Calculated properties

monoclinic NbBe2N3 in #15 | the RPA on formation and cohesion (on PBEsol's orbitals) | RPA formation energy -0.97 eV atom⁻¹
hexagonal NaK2Sb in #194 | HSE | computed Eg^dir 0.95 eV
NaPbLaO4 in Pmc21 | r²SCAN | bulk modulus B0 95 GPa
BaAg2P4 in Fddd | r²SCAN | modulus of rigidity (G) 9 GPa | elastic modulus 26 GPa
trigonal Be2NaK3F8 in #164 | GGA-PBE | magnetization M 0.0 μ_B/atom
orthorhombic CoMnP2 in #26 | r²SCAN | highest magnetic moment on any atom 1.79 μB | saturation magnetic polarisation Js 0.00 T | spin polarization ratio at the Fermi energy (absolute value) 0.0 % | energy of the lowest non-ferromagnetic order relative to the ferromagnetic state -6 meV per magnetic atom
rhombohedral chromic chloride in #167 | HSE | computed Eg^dir 2.51 eV; vs experiment: CrCl3 (monoclinic layered, C2/m): optical gap = 3.1 eV (optical transmission)
orthorhombic MoCuCl4 in #63 | r²SCAN+U+rVV10 | magnetization M 0.0 μ_B/atom
orthorhombic (C4H4N2)(C2Cl2) in #47 | r²SCAN+D4 | atomic volume 24 Å³ per atom
tetragonal MgRb2SiS4 in #82 | r²SCAN+rVV10 | magnetization M 0.0 μ_B/atom
orthorhombic RuFe3Si4 in #65 | r²SCAN | atomic volume 11 Å³ per atom
rhombohedral AlMg4SbTe4 in #160 | HSE | computed Eg^dir 2.10 eV
triclinic TaAgCl7 in #2 | r²SCAN | atomic volume 28 Å³ per atom
tetragonal VSrN2 in #129, nonmagnetic calculation | r²SCAN | atomic volume 14 Å³ per atom
triclinic MnCs4S5 in #2 | r²SCAN | magnetization M 0.0 μ_B/atom
rhombohedral Pd3FeC in #166 | r²SCAN | theoretical density 9.33 g cm⁻³ | energy relative to competing phases 471 meV/atom | E_coh 4.57 eV atom⁻¹ | Fermi-level density of states 0.68 per eV per atom
orthorhombic PbKRbBr4 in #74 | r²SCAN | theoretical density 3.55 g cm⁻³ | energy relative to competing phases 47 meV/atom | E_coh 2.96 eV atom⁻¹
monoclinic FeNiY2O6 in #14 | r²SCAN | max. AM spin splitting 0.31 eV | average AM spin splitting 0.054 eV | energy gain of the most stable altermagnetic configuration over the lowest non-altermagnetic one 0.0 meV per magnetic atom
cubic lanthanum monotelluride in #221 | GGA-PBE | atomic volume 31 Å³ per atom; vs experiment: LaTe (Fm-3m): volume = 33.11 Å³/atom (diffraction)
rhombohedral PbTl2Te2 in #166 | r²SCAN+rVV10 | modulus of rigidity (G) 13 GPa | elastic modulus 33 GPa
orthorhombic Ta3GeC in #62 | r²SCAN | magnetization M 0.0 μ_B/atom
monoclinic Mg2SbSeI5 in #8 | rev-vdW-DF2 | computed band gap 1.5 eV
tetragonal rubidium tetrafluoridobromate(III) in #140 | HSE | computed band gap 5.2 eV
rhombohedral La2GeI2 in #166 | r²SCAN | magnetization M 0.0 μ_B/atom
orthorhombic PtK2P2 in #63 | r²SCAN | computed band gap 0.0 eV
AlOCl in Pca21 | r²SCAN+rVV10 | formation enthalpy -2.7 eV atom⁻¹; vs experiment: AlOCl (orthorhombic): formation enthalpy = -793.3 kJ/mol (298 K)
CeIrCuGe2 in P4/nmm | GGA-PBE | formation enthalpy -0.6 eV atom⁻¹
GeSi2N4 in Fd-3m | GGA-PBE | theoretical density 4.88 g cm⁻³ | energy relative to competing phases 81 meV/atom | E_coh 5.48 eV atom⁻¹
tetragonal Cu2BaO3 in #141 | r²SCAN | atomic volume 14 Å³ per atom
tetragonal NiCo3Mn2Sc2 in #115 | r²SCAN | atomic volume 14 Å³ per atom
tetragonal GaCoMn2 in #123 | GGA-PBE | theoretical density 7.70 g cm⁻³ | energy relative to competing phases 86 meV/atom | E_coh 3.92 eV atom⁻¹ | Fermi-level density of states 0.37 per eV per atom
PrThSbTe in F-43m, no spin | r²SCAN+rVV10 | atomic volume 29 Å³ per atom